Calculated properties

GGA-PBE run on WMo5 [P4/mmm], -2.4% uniaxial strain along [001] finished: density of states within about 0.2 eV of the Fermi energy = 0.571 states/eV per atom
MACE-MPA-0 (machine-learned potential) run on LuTaO4 [P1] finished: isotropic shear modulus μ (Hill approximation) = 64.67 GPa, aggregate Young's modulus Y (VRH) = 169.4 GPa, largest normal-mode wavenumber at the simulation cell's Brillouin-zone center = 814.4 cm^-1, ΔE relative to the P2/c configuration = 63.93 meV/atom, polycrystalline Poisson's ratio ν (Hill average) = 0.310, longitudinal sound speed in the polycrystalline material = 5.086 km/s
GGA-PBE run on TlInPAs [Pmm2] finished: volume per atom = 29.1 A^3/atom
GGA-PBEsol run on SrHF [F-43m] finished: calculated band gap E_g = 4.39 eV
GGA-PBEsol run on Si2CGe [P-4m2] finished: volume per atom = 14.9 A^3/atom
GGA-PBE run on tetragonal K2SnCl6 [P4/mnc] finished: volume per atom = 30.2 A^3/atom; vs measured: volume = 27.61 Å³/atom (diffraction)
GGA-PBEsol run on Mn3SnC [Pm-3m] finished: volume per atom = 11.3 A^3/atom
PBE+U run on Mn2SnO5 [Cmcm] finished: cell length a = 3.963 angstrom, b = 9.899 angstrom, c lattice constant = 10.53 angstrom
GGA-PBE run on Co2PtPd [P4mm], (110)-plane biaxial strain: -3.6%, cell clamped out of plane finished: average nearest-neighbour interatomic distance = 2.564 angstrom, distance from palladium to the closest atom in its first coordination shell = 2.556 angstrom, longest Pd bond length in the first coordination shell = 2.631 angstrom
revTPSS run on MgZn3O4 [Pm] (remark: doubtful: it includes the strain energy of another functional's geometry) finished: formation enthalpy = -1.69 eV/atom
DFT-LDA run on Ag2CuAl9 [P4/mmm] finished: density of states within about 0.4 eV of the Fermi energy = 0.363 states/eV per atom
GGA-PBEsol run on HfTa2O6 [P-3m1] finished: volume per atom = 10.2 A^3/atom